Within PBEsol, ordered Ba0.75Ca0.25Te (space group P4/mmm) is found to have a ΔE_f of -1.72 eV atom⁻¹.

Within r2SCAN, beta-ZrSi (space group Cmcm) (+1% biaxial strain in the (010) plane) is found to have a maximum distance from Si to its first-shell neighbors of 2.913 Å and an out-of-plane strain ε_⊥ for the (010) orientation of -0.398 %.

Within HSE06, zinc-blende Sn0.5Ge0.5 (under biaxial strain of +4.5% in the (001) plane) (remark: doubtful) is found to have a computed energy band gap of 0.31 eV.

Within LDA, F6 Na1 Ru1 (space group P312) is found to have a maximum spin magnetic moment on a single atom of 2.025 μB.

Within HSE12, Al1 B1 N2 (space group Cm) (3 GPa) is found to have a computed smallest direct gap of 5.221 eV.

half-Heusler LuNiSb (8 GPa) was studied in r2SCAN, where its lowest optical-branch frequency at the BZ center (negative for an imaginary mode) equals 178.1 cm⁻¹, its average lattice thermal conductivity at 300 K equals 17.56 W/mK and its average lattice thermal conductivity of the isotopically pure crystal at 300 K equals 17.89 W/mK. Measurements on LuNiSb (F-43m) at ambient pressure find a thermal conductivity of 5.9 W/(m K) (polycrystal, 300 K, less the electrons' part, laser flash).

NaCuHgSnSSe3 (space group P1) was studied in r2SCAN+rVV10 (remark: doubtful: it includes the strain energy of another functional's geometry), where its alloy formation enthalpy from the Cm parent compounds Na2HgSnSSe3 and Cu2HgSnSSe3 equals 13.57 meV/atom.

Nowotny–Juza lithium zinc phosphide (under biaxial strain of -2% in the (111) plane) was studied in SevenNet-l3i5 (machine-learned potential), where its elastic strain energy equals 6.067 meV/atom and its average in-plane stress (tensile positive) equals -3.165 GPa.